rev-vdW-DF2 gives rhombohedral C$_4$GeSi$_5$ (R3m, rhombohedral) a cell volume per atom of 12.6 Å³ per atom.
GGA-PBEsol gives hexagonal Ga$_6$Ir$_6$Mg (P6/mmm, hexagonal) (at 8 GPa) a mean density of states in a window of roughly ±0.4 eV centred on E$_F$ of 0.603 states/eV per atom.
GGA-PBEsol predicts that a freestanding sheet of GaSb$_3$Se$_4$Te$_2$ (ε$_{biax}$ = +0.5% in plane) (remark: doubtful) has an E$_{vac}$ − E$_{CBM}$ of 4.67 eV.
LDA (VWN)+SOC predicts that TaN (P-6m2) (on the lattice of WN) has a mean density of states in a window of roughly ±0.2 eV centred on E$_F$ of 0.026 states/eV per atom.
r²SCAN gives monoclinic Ge$_5$N$_8$Si (Pm, monoclinic) ((001) in-plane biaxial strain of +1.5%) an a of 8.085 Å, a unit cell dimension b of 3.098 Å, a c of 7.939 Å, a density of 4.880 g/cm3, an average nearest-neighbor distance of 1.815 Å and a shortest N–X distance (X in the first shell) of 1.735 Å.
PET-OMAD-S (machine-learned potential) predicts that cubic AlNi$_2$W (Fm-3m, cubic) (at 8 GPa) has a cell volume per atom of 12.1 Å³ per atom.
r²SCAN gives Mn2RuPtSb2 (Pmn21) a calculated band gap of 0.00 eV.
LDA+SOC gives hexagonal MoP (molybdenum monophosphide) (P-6m2, hexagonal) (under uniaxial strain of +0.8% in the [11-20] direction) a calculated band gap of 0.00 eV. Experimentally, unstrained MoP (P-6m2) has a band gap of 0 eV (a metal, no gap).
r²SCAN gives orthorhombic B$_3$N$_2$P (Imm2, orthorhombic) (remark: doubtful) a hole effective mass (harmonic mean over directions) of 0.352 m_0.
GGA-PBE gives ScCu2InS4 (I-4) (+0.75% biaxial strain in the (100) plane) a calculated minimum direct band gap of 1.262 eV.
GGA-PBEsol predicts that α-calcium metal has a ⟨v$_F$⟩ of 3.647 10⁵ m/s and an E − E(I4/mmm) of -14.57 meV per atom.
SevenNet-0 (machine-learned potential) gives monoclinic Ag$_4$NiPdSn$_2$ (Pm, monoclinic) ((001) in-plane biaxial strain of +3%) a ΔE vs. the undeformed cell of 4.615 meV per atom and an average of the two in-plane principal stresses (tension taken as positive) of 1.468 GPa.
GGA-PBE predicts that tetragonal O$_6$SnSr$_2$Zr (P4/mcc, tetragonal) has a conduction-band effective mass of 0.42 m_0.
GGA-PBEsol gives Li3TaSe2Te2 (Cc) (remark: doubtful) a hole effective mass (harmonic mean over directions) of 1.196 m_0.
r2SCANh gives SnGe2Si2 (R3m) a calculated minimum direct band gap of 0.466 eV.
PBE+D3(BJ)-ATM predicts that zinc-blende gallium mononitride ((001) in-plane biaxial strain of -1.2%) has a lowest optical phonon frequency at Γ (imaginary shown as negative) of 536.5 1/cm and an average ε$_∞$ of 5.957. Experiment gives unstrained GaN (zinc blende, F-43m) an electronic permittivity of 5.35 (single crystal, 300 K).